When the (110) surface plane of monoclinic CsPdBr3 (C2/c, no. 15) (slab thickness = 12.7 Å) is calculated with PBEsol, the surface energy per unit area is 0.11 J/m2.

We ran HSE06 on the (10-10) surface plane of hexagonal UHg2 (P6/mmm, no. 191) (slab thickness = 4.4 Å) and found that its net spin moment is 1.57 μB per atom.

When the v_Ni^× defect in triclinic Co5Ni2Al7 (P-1, no. 2) (28-atom host supercell) is calculated with PBEsol (remark: doubtful: it relaxed to a cell whose proportions differ from the given one's by over 8%), the DOS within ~0.4 eV of EF is 0.489 states/eV per atom, the total magnetization of the cell is 0.000 μ_B and the largest single-site spin moment (m_max) is 0.000 μ_B.

We ran HSE06 on the (110) surface of Ge3Si (I-42d) (11.9 Å film, hydrogen-capped) and found that its nucleus-to-nucleus film thickness excluding hydrogen atoms is 9.917 angstrom and its shortest distance between non-H atoms is 2.386 angstrom.

We ran r2SCAN+rVV10+SOC on the (001) surface plane of monoclinic V2Mo5 (C2/m, no. 12) (slab thickness = 13.6 Å) and found that its electron work function is 3.81 eV.

When a two-dimensional crystal of monoclinic WSSe (Pm, no. 6) (2-layer slab) is calculated with GLLB-SC, the hole conductivity effective mass (directional harmonic mean) is 1.162 m_0.

We ran vdW-DF3-opt1 on the v_Cu^× defect in tetragonal Cu2SiSe4 (I-42m, no. 121) (35-atom host supercell) and found that its DOS within ~0.4 eV of EF is 0.731 states/eV per atom.

We ran PET-OMat-S (machine-learned potential) on orthorhombic Au3InBi2 (Cmcm, no. 63) and found that its formation enthalpy is -0.11 eV atom⁻¹.

We ran PBEsol on hexagonal LiCoO2 (LCO) (P6_3/mmc, no. 194) and found that its V/N is 8.1 Å3/atom. Experiment gives LiCoO2 (R-3m) a volume of 8.04 Å³/atom (298 K, diffraction).

We ran r2SCAN+SOC on the W_Ti defect (14-fold site) in tetragonal Ti2Pt2Cu2InAl (P-4m2, no. 115) (1 out of 8) and found that its DOS within ~0.4 eV of EF is 0.351 states/eV per atom.

We ran r2SCAN on tetragonal BaRuP (P4/nmm, no. 129) and found that its DOS within ~0.2 eV of EF is 0.571 states/eV per atom.

We ran PBEsol on the (001) surface plane of lacunar spinel V4GaSe8 (F-43m, no. 216) (slab thickness = 10.0 Å) and found that its net spin moment is 0.37 μB per atom.

We ran BEEF-vdW on triclinic PdFe3CuNi2 (P1, no. 1) and found that its net spin moment is 1.39 μB per atom.

When the Sb_Te defect (site 2 of 3) in triclinic Mo4S2Se3Te3 (P1, no. 1) (1 out of 6) is calculated with rVV10 (remark: doubtful: it relaxed to a cell whose proportions differ from the given one's by over 8%), the calculated largest spacing between adjacent energy levels near the Fermi level is 0.414 eV and the calculated HOMO-LUMO gap is 0.000 eV.

When the Mn_Cu defect in Cu (copper) (6.25% Mn-doped) is calculated with SCAN+rVV10, the DOS within ~0.4 eV of EF is 0.317 states/eV per atom, the spin polarization near the Fermi level is -10.82 %, the total magnetization of the cell is 4.284 μ_B and the largest single-site spin moment (m_max) is 3.982 μ_B.

When rhombohedral Sr2RuCuO6 (R3, no. 146) is calculated with optB88-vdW, the net spin moment is 0.10 μB per atom.